Q: What does HSE06+D3(BJ) give for 4H-tin disulfide (under biaxial strain of -1% in the (0001) plane)?
A: The calculated band gap is 2.17 eV.
When unstrained SnS2 (4-layer polytype, P63mc) is measured, the band gap is 2.22 eV (optical absorption).

Q: What does PBEsol give for Co2C (dicobalt carbide) in No. 58 (-1.2% [100] uniaxial strain)?
A: The lowest optical phonon at the zone centre (negative if imaginary) is 147.8 cm⁻¹.

Q: What does PET-OMAD-S (machine-learned potential) give for Ti6ZnTe2 in No. 189?
A: The shear modulus (Hill average) is 53.48 GPa, the Young's modulus (Hill average) is 139.8 GPa, the elastic constant C11 is 205.5 GPa, the elastic constant C12 is 85.02 GPa, the elastic constant C13 is 92.03 GPa and the elastic constant C33 is 147.8 GPa.

Task: estimate the r2SCAN result for MnCuN in No. 129 (P = 12 GPa).
Answer: volume 9.5 Å³/atom

Q: What does PBEsol on HSE06 bands+SOC give for Ge5Si in No. 156 (-0.8% [0001] uniaxial strain) (remark: doubtful)?
A: The hole mobility at 300 K (mean over directions) is 2534 cm²/(V s), the hole mobility at 300 K (along the stress) is 4980 cm²/(V s) and the hole mobility at 300 K (across the stress, on average) is 1312 cm²/(V s).

Q: What does vdW-DF-cx give for O (oxygen) in No. 63 (P = 6 GPa) (remark: without LO-TO splitting)?
A: The top optical phonon is 1545 cm-1.

Q: What does PET-OMAD-S (machine-learned potential) give for VMoGe4 in No. 12?
A: The volume is 14.5 Å³/atom.

Q: What does HSE06 give for Sr2AgAuPSb in No. 8?
A: The calculated band gap is 0.00 eV.

Q: What does PBEsol+D3 give for CdIn2GeO6 in No. 148?
A: The hole mass (harmonic mean over directions) is 1.721 m_e.

Q: What does r2SCAN give for Sc2BiO2 in No. 139?
A: The lowest optical phonon at the zone centre (negative if imaginary) is 53.76 cm⁻¹.

Task: estimate the HSE06 result for RhAl3 in No. 194.
Answer: density of states within about 0.2 eV of the Fermi level 0.151 states/eV per atom

Task: estimate the vdW-DF3-opt2 result for ZrF2 in R3m.
Answer: calculated band gap 1.33 eV

Task: estimate the DSH+SOC result for Cs3KAu2P2 in Pm.
Answer: calculated band gap 1.76 eV

Task: estimate the PET-OMat-S (machine-learned potential) result for Ti2IrSi2 in No. 127.
Answer: energy of formation -0.91 eV/atom

Q: What does r2SCAN give for YMoN3 in No. 40?
A: The lowest optical phonon at the zone centre (negative if imaginary) is 78.98 cm⁻¹, the mean lattice thermal conductivity at 300 K is 5.531 W/(m K) and the mean lattice thermal conductivity at 300 K with a single isotope of each element is 5.558 W/(m K).

Q: What does HSE06 give for TiWN in Imma?
A: The volume is 11.8 Å³/atom.